Compound, Symmetry, Case, Method, Result, measured
ScPtAl2, Cmcm, "neutral aluminum monovacancy, aluminum chemical potential at its upper limit", DFT (r2SCAN), formation energy 2.71 eV, -
Zr2V2C3, C2/m, -, DFT (r2SCAN), volume 12.4 Å³ per atom, -
Ge2Se3, P-31m, -, "the RPA on parting layers (on PBEsol's orbitals, with optB86b-vdW's spacing and relaxation)", exfoliation energy by the RPA 13.8 meV/Å², -
CsPbPS4, Pnma, -, DFT (r2SCAN), volume 28.9 Å³ per atom, "volume = 28.09 Å³/atom (293 K, diffraction)"
Sn2Te5, C2/m, -, DFT (r2SCAN), density 6.47 g/cm³; energy above competing phases 50 meV/atom; cohesive energy 2.66 eV/atom; states at Fermi level 0.19 per eV per atom, -
FeRh6Al3, P21/m, -, DFT (r2SCAN), bulk modulus 217 GPa, -
Nd3SbO7, Cmcm, -, DFT (r2SCAN), formation energy -3.11 eV per atom, -
Ba3Y2O6(001) surface, I4/mmm, -, DFT (r2SCAN), surface energy 0.67 J/m², -